Computed values

cubic K3SeF [Pm-3m], fixed K3TeF cell / WC / calculated smallest direct gap 1.938 eV
orthorhombic Sr3Cd2SnGe [Imm2] / PET-OMat-S (machine-learned potential) / bulk modulus 28 GPa
cubic PtAg3 [Pm-3m] / optB86b-vdW / density of states within about 0.2 eV of the Fermi level 0.283 states/eV per atom / mean Fermi velocity 8.506 10⁵ m/s
Hf2NbTe6 [C2/m] / r2SCAN+D3(BJ) / density of states within about 0.2 eV of the Fermi level 0.471 states/eV per atom / shear modulus (Hill average) 16.07 GPa / Young's modulus (Hill average) 40.52 GPa / Poisson's ratio (Hill average) 0.261
orthorhombic UBi2 (uranium dibismuthide) [Pnma] / DFT-PBEsol / volume 28.8 Å³/atom; vs experiment: UBi2 (P4/nmm): volume = 29.33 Å³/atom (diffraction)
FeGe2 [I4/mcm], +3% uniaxial strain along [100] / DFT-r2SCAN / lattice constant c 4.893 Å / density 7.561 g/cm³ / mean distance to the nearest neighbour 2.527 Å / shortest distance from Fe to its first shell of neighbours 2.446 Å / longest distance from Fe to its first shell of neighbours 2.598 Å / mean transverse strain -0.143 %; vs experiment: unstrained FeGe2 (tetragonal, I4/mcm): density = 7.7 g/cm³; unstrained FeGe2 (C16 type, I4/mcm): a = 5.911, c = 5.001 Å
NbSe2 [Pa-3] / LAK (remark: doubtful: it includes the strain energy of another functional's geometry) / energy of formation -0.43 eV/atom
monoclinic MgCdZn4S6 [Cm] / LC-ωPBE / calculated band gap 8.27 eV
orthorhombic VAsSiO [Pmma], fixed CrAsSiO cell / SOGGA11 / density of states within about 0.2 eV of the Fermi level 0.645 states/eV per atom / spin polarisation near the Fermi level 46.13 % / largest spin moment on one atom 1.254 μB
CsTaAs2O8 [C2/m], -0.5% biaxial strain in the (010) plane / DFT-HSE06 / volume 18.5 Å³/atom
tetragonal Na2SiMoN4 [I-4], (001) in-plane biaxial strain of +3% / HISS / mean electron mass 0.97 m_e
γ′-Ni3Al [Pm-3m], +2% biaxial strain in the (001) plane / DFT-r2SCAN / density of states within about 0.2 eV of the Fermi level 0.607 states/eV per atom / mean Fermi velocity 3.028 10⁵ m/s / spin polarisation near the Fermi level -64.52 % / largest spin moment on one atom 0.349 μB / energy relative to the unstrained cell 5.584 meV/atom / mean in-plane stress, positive in tension 4.018 GPa; vs experiment: unstrained Ni3Al (cubic Cu3Au type (L1_2), Pm-3m): ordered moment = 0.075 μB (for Ni, magnetisation)